{"formula": "monoclinic ordered CuIn0.5Al0.5O2", "sg": "P2/m, No. 10", "xc": "GGA-PBEsol", "formation energy [eV per atom]": -1.61}
{"formula": "rhombohedral ScInGaAlO6", "sg": "R3, No. 146", "xc": "DD-PBE0", "calculated smallest direct gap [eV]": 4.840}
{"formula": "cubic intermetallic CrAu3", "sg": "Pm-3m, No. 221", "case": "-2% isotropic strain within the (001) plane", "xc": "optB86b-vdW+SOC", "density of states within about 0.2 eV of the Fermi level [states/eV per atom]": 0.452, "largest spin moment on one atom [μB]": 3.663, "largest orbital moment on one atom, in size [μB]": 0.032}
{"formula": "orthorhombic intermetallic Ta5CoRu5Pt", "sg": "Imm2, No. 44", "xc": "r2SCAN+rVV10", "formation energy [eV per atom]": -0.37}
{"formula": "PtRuNiSi3", "sg": "Pm", "xc": "r²SCAN", "mean distance from the Ru site to its first shell of neighbours [Å]": 2.549}
{"formula": "trigonal V4Si2CN", "sg": "P-3m1, No. 164", "xc": "MS1", "volume [Å³ per atom]": 11.2}
{"formula": "InGaPSb", "sg": "P2221", "case": "+3% biaxial strain in the (001) plane, other dimensions held", "xc": "SG4", "energy relative to the unstrained cell [meV/atom]": 17.92, "mean in-plane stress, positive in tension [GPa]": 3.432}
{"formula": "tetragonal lanthanum manganese germanide (LaMnGe)", "sg": "P4/nmm, No. 129", "case": "+2% [001] uniaxial strain", "xc": "WC", "density of states within about 0.2 eV of the Fermi level [states/eV per atom]": 0.774, "spin polarisation near the Fermi level [%]": -70.48, "largest spin moment on one atom [μB]": 1.969, "experimental value": "unstrained LaMnGe (P4/nmm): ordered moment 3.58 μB (for Mn, 2 K, neutron powder diffraction)"}
{"formula": "orthorhombic indium gold antimonide (In2AuSb)", "sg": "Amm2, No. 38", "xc": "PET-OMat-S (machine-learned potential)", "remark": "doubtful: it relaxed to a cell whose proportions differ from the given one's by over 8%; without LO-TO splitting", "highest zone-center phonon [cm⁻¹]": 134}
{"formula": "ScAlSi2", "sg": "P-3m1", "xc": "LDA", "remark": "without LO-TO splitting", "highest zone-center phonon [cm⁻¹]": 433}
{"formula": "monoclinic copper germanium selenide", "sg": "Cc, No. 9", "case": "sheared by +2.4% between the [100] and [010] axes", "xc": "r2SCAN0", "remark": "doubtful", "calculated smallest direct gap [eV]": 1.231, "experimental value": "unstrained Cu2GeSe3 (Cc): band gap 0.81 eV (300 K, optical absorption edge)"}
{"formula": "monoclinic PdCo3SiGe3", "sg": "Cm, No. 8", "case": "-0.8% isotropic strain within the (100) plane", "xc": "HISS", "calculated band gap [eV]": 0.00}
{"formula": "monoclinic C3H6CrN2O6", "sg": "P21/m, No. 11", "case": "at 1 GPa", "xc": "mBEEF", "calculated band gap [eV]": 1.45}
{"formula": "CdSiBr6", "sg": "R-3", "xc": "MS2", "remark": "doubtful", "hole mass (harmonic mean over directions) [m_e]": 1.342}
{"formula": "tetragonal intermetallic CoPd4", "sg": "I4/m, No. 87", "case": "spin-restricted", "xc": "WC", "calculated band gap [eV]": 0.00}
{"formula": "tetragonal intermetallic U2Pt2Sn", "sg": "P4/mbm, No. 127", "xc": "PBEsol+SOC", "magnetic moment [μB per atom]": 0.55}
{"formula": "cubic perovskite SrTaO3", "case": "+4.5% equibiaxial strain in (110), other strain components zero", "xc": "HSE", "calculated band gap [eV]": 0.00}
{"formula": "tetragonal intermetallic Sc8Fe3RuPd4", "sg": "I4/mmm, No. 139", "case": "at 9 GPa", "xc": "r²SCAN", "change in volume [%]": -5.986}
{"formula": "cubic rubidium sodium iron bromide (Rb2NaFeBr6)", "sg": "Fm-3m, No. 225", "xc": "HSE", "remark": "not the ground state", "volume [Å³ per atom]": 32.3}
{"formula": "tetragonal ordered Mg0.5Zn0.5Se", "sg": "I-42d, No. 122", "xc": "GGA-PBEsol", "lattice constant a [Å]": 5.806, "lattice constant c [Å]": 11.51, "density [g/cm³]": 4.240, "mean distance to the nearest neighbour [Å]": 2.479}
{"formula": "monoclinic ordered Sc3Sn0.5Ge0.5Se2", "sg": "C2/m, No. 12", "xc": "GGA-PBEsol", "density of states within about 0.4 eV of the Fermi level [states/eV per atom]": 0.491}
{"formula": "trigonal ordered YPt2In0.5Ga0.5", "sg": "P-3m1, No. 164", "xc": "GGA-PBEsol", "density of states within about 0.2 eV of the Fermi level [states/eV per atom]": 0.512}
{"formula": "orthorhombic B4P3As", "sg": "Amm2, No. 38", "case": "at the lattice parameters of B4P3Sb", "xc": "r²SCAN", "calculated band gap [eV]": 1.39}
{"formula": "MgBeCd2Te4", "sg": "P3m1", "case": "on the lattice of MgBeZn2Te4", "xc": "PBEsol+D3(BJ)", "hole mass (harmonic mean over directions) [m_e]": 0.322}
{"formula": "TaFeSb", "sg": "P63mc", "xc": "SevenNet-0 (machine-learned potential)", "formation energy [eV per atom]": -0.09}
{"formula": "monoclinic AgWP2S6", "sg": "P2/c, No. 13", "xc": "LDA", "remark": "doubtful: it includes the strain energy of another functional's geometry", "formation energy [eV per atom]": -0.40}
{"formula": "rhombohedral bismuth cesium selenide (BiCsSe2)", "sg": "R-3m, No. 166", "xc": "HISS", "volume [Å³ per atom]": 33.7}
{"formula": "orthorhombic intermetallic V2Al", "sg": "Fmmm, No. 69", "xc": "GGA-PBEsol", "volume [Å³ per atom]": 13.6}
{"formula": "triclinic C4H12F4O2Se2Sn2", "sg": "P-1, No. 2", "xc": "r2SCAN+D3(BJ)", "hole mass (harmonic mean over directions) [m_e]": 2.312}
{"formula": "trigonal lanthanum aluminum silicide (LaAl2Si2)", "sg": "P-3m1, No. 164", "xc": "SevenNet-0 (machine-learned potential)", "volume [Å³ per atom]": 21.9}
{"formula": "monoclinic C2H9N4O4P", "sg": "Cc, No. 9", "case": "at 2 GPa", "xc": "HSE06+D3", "calculated band gap [eV]": 6.48}
{"formula": "SrSnS2", "sg": "Pmc21", "xc": "mBEEF", "volume [Å³ per atom]": 27.5}